r²SCAN+U predicts that ZrTiO4 (space group I41/a) has a calculated electronic band gap of 3.77 eV. In the lab, ZrTiO4 (alloy, Pbcn) shows a band gap of 3.65 eV (diffuse reflectance at room temperature).
DFT-r2SCAN predicts that B6 Lu1 Ta2 (space group R-3m) has a cell volume per atom of 9.6 Å³/atom.
r²SCAN+rVV10 predicts that Ag2 Cr1 Mn1 Se4 (space group R3m) has a cell volume per atom of 21.1 Å³/atom.
DFT-r2SCAN gives Ag2 Al1 Zr2 (space group P4mm) a net magnetic moment μ of 0.00 μB/atom.
HSEsol predicts that Cu7ScAl6O14 (space group R-3) has a cell volume per atom of 10.1 Å³/atom.
DD-r²SCANH with spin-orbit coupling predicts that Al2 Ga2 Ge1 Sb2 Te1 (space group C2) has an E_g^dir − E_g (DD-r2SCANH) of 0.14 eV.
DFT-r2SCAN gives K1 Nb1 O6 Te1 (space group Ima2) an energy relative to competing phases of -65 meV per atom.
DFT-PBEsol gives indium antimonate (space group P4/m) a bulk modulus B_0 of 92 GPa.